{"compound": "PtSiO4", "space_group": "P-31m, no. 162", "method": "r²SCAN", "theoretical density [g/cm^3]": 5.54, "formation energy ΔEcp relative to the most competing phases [meV atom⁻¹]": 54, "cohesive energy [eV/atom]": 5.39}
{"compound": "Fe2ZnS4", "space_group": "Ama2, no. 40", "method": "HSE", "calculated bandgap [eV]": 1.4}
{"compound": "Cd2Zr3B4", "space_group": "R-3m, no. 166", "method": "r²SCAN", "theoretical density [g/cm^3]": 7.03, "formation energy ΔEcp relative to the most competing phases [meV atom⁻¹]": 16, "cohesive energy [eV/atom]": 5.63, "Fermi-level density of states [per eV per atom]": 0.28}
{"compound": "Hf2Ba3O7", "space_group": "I4/mmm, no. 139", "method": "r²SCAN", "rigidity modulus [GPa]": 75, "E-modulus [GPa]": 189}
{"compound": "Ag2PdAl", "space_group": "P4/nmm", "method": "r²SCAN", "cell volume per atom [Å3/atom]": 16}
{"compound": "high-pressure clinoenstatite (magnesium metasilicate)", "space_group": "C2/c, no. 15", "experiment": "MgSiO3 (perovskite, Pnma): shear modulus 177 GPa (298 K, Brillouin scattering); MgSiO3 (phase not stated): Young's modulus 90 GPa (ceramic)", "method": "r²SCAN", "rigidity modulus [GPa]": 84, "E-modulus [GPa]": 205}
{"compound": "(110)-oriented AlCoNa2O4 surface", "space_group": "Imma, no. 74", "system": "no spin", "method": "r²SCAN", "valence band maximum below the vacuum level [eV]": 4.2}
{"compound": "Cr2GeO5", "space_group": "P-1", "method": "r²SCAN+U", "cell volume per atom [Å3/atom]": 10}
{"compound": "Ti4VNi2Cu", "space_group": "P4/mmm", "method": "r²SCAN", "calculated bandgap [eV]": 0.0}
{"compound": "RhOF", "space_group": "Pnma, no. 62", "method": "HSE", "calculated smallest valence-to-conduction band separation at the same k-point [eV]": 2.93}
{"compound": "chromium dihydride (CrH2)", "space_group": "I4/mmm, no. 139", "method": "r²SCAN", "ΔEf [eV/atom]": 0.0}
{"compound": "Au3RuP3", "space_group": "P21/m, no. 11", "method": "r²SCAN+rVV10", "calculated bandgap [eV]": 0.0}
{"compound": "WBa2PN5", "space_group": "P-1, no. 2", "method": "r²SCAN", "theoretical density [g/cm^3]": 5.52, "formation energy ΔEcp relative to the most competing phases [meV atom⁻¹]": -47, "cohesive energy [eV/atom]": 5.43}
{"compound": "Al2Cu2TiZr", "space_group": "I-42d, no. 122", "method": "r²SCAN", "calculated bandgap [eV]": 0.0}
{"compound": "chromium(II) sulfide (CrS)", "space_group": "P63/mmc, no. 194", "experiment": "CrS (monoclinic, C2/c): formation enthalpy -155.65 kJ/mol, or -0.8066 eV/atom (298 K)", "method": "r²SCAN", "ΔEf [eV/atom]": -0.9}
{"compound": "VSbO3", "space_group": "Pnma, no. 62", "method": "r²SCAN+U", "theoretical density [g/cm^3]": 6.21, "formation energy ΔEcp relative to the most competing phases [meV atom⁻¹]": 174}
{"compound": "HfSc2MnSe6", "space_group": "P-3m1, no. 164", "method": "r²SCAN+rVV10", "theoretical density [g/cm^3]": 5.61, "formation energy ΔEcp relative to the most competing phases [meV atom⁻¹]": 42, "cohesive energy [eV/atom]": 5.07}
{"compound": "GeNbO", "space_group": "Cmcm, no. 63", "method": "r²SCAN", "theoretical density [g/cm^3]": 7.07, "formation energy ΔEcp relative to the most competing phases [meV atom⁻¹]": 389, "cohesive energy [eV/atom]": 5.56, "Fermi-level density of states [per eV per atom]": 0.35}
{"compound": "AlB2-type TaB2", "space_group": "P6/mmm", "experiment": "volume 8.98 Å³/atom (diffraction)", "method": "r²SCAN", "cell volume per atom [Å3/atom]": 9}
{"compound": "Sn3Au2Mn", "space_group": "P3m1, no. 156", "method": "r²SCAN", "cell volume per atom [Å3/atom]": 25}
{"compound": "Al2O2(CO3)", "space_group": "Pca21", "method": "HSE06+D3", "calculated bandgap [eV]": 7.7}
{"compound": "BeB9O13(OH)3", "space_group": "P1", "method": "HSE", "calculated smallest valence-to-conduction band separation at the same k-point [eV]": 9.72}
{"compound": "Nb6WBi", "space_group": "Pm-3", "system": "(100) surface", "method": "r²SCAN", "E_surf [J/m²]": 2.0}
{"compound": "RhPd7Se4S4", "space_group": "P-4, no. 81", "method": "r²SCAN", "ΔEf [eV/atom]": -0.4}